First-principles data

At the r2SCAN+U level, V4O9F2 (I4mm) shows a heat of formation of -2.33 eV per atom.

According to r2SCAN+rVV10, BaZnF4 (Cmcm) has a heat of formation of -3.42 eV per atom.

At the r2SCAN level, RaBa2FeO5 (I4/mcm) shows a heat of formation of -2.48 eV per atom.

According to PBE, CrNiSb (F-43m) has a heat of formation of -0.01 eV per atom.

At the r2SCAN+rVV10 level, LiHoF4 (Pmma) shows a heat of formation of -3.99 eV per atom.

At the r2SCAN level, CsCl-type TiCo (nonmagnetic calculation) shows a heat of formation of -0.25 eV per atom. As measured, TiCo (Pm-3m) has a formation enthalpy of -82.6 kJ/mol, or -0.428 eV/atom (298 K, direct synthesis calorimetry).

According to r2SCAN+rVV10, CuS2 (C2) has a heat of formation of -0.05 eV per atom.

According to PBE, GaAlSiO4 (P6_3) has a heat of formation of -2.38 eV per atom.